geversite (PtSb2) by vdW-DF-cx (remark: doubtful: it includes the strain energy of another functional's geometry) → ΔE_f -0.4 eV atom⁻¹ [experiment: formation enthalpy -161 kJ/mol, or -0.556 eV per atom (at 298 K, by direct synthesis calorimetry)]